Calculated properties

HSE06+D3(BJ) run on GaSe, sheet finished: calculated band-gap energy = 2.62 eV
LDA run on TiVP2S6 (C2), sheet, 2 layers (remark: doubtful) finished: calculated band-gap energy = 0.00 eV
HSE06@PBE run on rhombohedral Sn3SSe5 (R3, #146) finished: calculated band-gap energy = 1.09 eV [experimental value: Sn3SSe5 (alloy, P-3m1): optical gap = 1.41 eV (300 K, piezoreflectance)]
HSE06@PBE run on trigonal Sn3Se2Te (P-3m1, #164) (remark: doubtful: the gap is so narrow that the bands may be crossed or inverted) finished: calculated band-gap energy = 0.03 eV
PBEsol run on tetragonal WGe2 (I4/mmm, #139), (100) face, 6.6-Å-thick slab finished: calculated band-gap energy = 0.00 eV
HSE06 run on Zn2STe (P3m1), (11-20) surface, 8.1 Å film finished: calculated band-gap energy = 2.97 eV [experimental value: bulk ZnS0.5Te0.5 (alloy): band gap = 2.36 eV]
HSE06 run on trigonal Al2NAs (P3m1, #156) finished: calculated band-gap energy = 0.00 eV
r2SCAN run on hexagonal MgS (P63mc, #186), (10-10) face, 7.0-Å-thick slab finished: calculated band-gap energy = 3.33 eV
GW (G0W0@PBE) run on cubic Ba2TiSnO6 (Fm-3m, #225) finished: calculated band-gap energy = 4.86 eV
PBEsol run on tetragonal LaCuOSe (P4/nmm, #129), (100) face, 4.0-Å-thick slab finished: calculated band-gap energy = 1.13 eV [experimental value: bulk LaCuOSe (P4/nmm): band gap = 2.8 eV (powder, diffuse reflectance absorption edge)]
HSE06@PBE run on orthorhombic HfO2 (Pca21, #29), (100) face, 5.3-Å-thick slab finished: calculated band-gap energy = 5.88 eV [experimental value: bulk HfO2 (phase not stated): band gap = 5.65 eV (indirect)]
HSE06 run on hexagonal CsVBr3 (P63/mmc, #194) (remark: not the ground state) finished: calculated band-gap energy = 3.04 eV
HSE06@PBE run on ε-InSe (P-6m2, #187), two-dimensional (2D) nanosheet, 2L finished: calculated band-gap energy = 1.68 eV [experimental value: InSe (P-6m2): optical gap = 1.9 eV (film, 2 layers, 300 K, photoluminescence)]
PBE+D3(BJ) run on InP finished: calculated band-gap energy = 0.56 eV [experimental value: band gap = 1.34 eV (zincblende, 300 K, direct)]
HSEsol run on Si, (111) face, H-passivated thin film, t = 18.8 Å finished: calculated band-gap energy = 1.37 eV [experimental value: bulk Si (diamond, Fd-3m): band gap = 1.11 eV (298 K)]
r2SCAN run on zinc-blende ZnSe (F-43m) finished: calculated band-gap energy = 1.71 eV [experimental value: band gap = 2.7 eV (zincblende, 298 K)]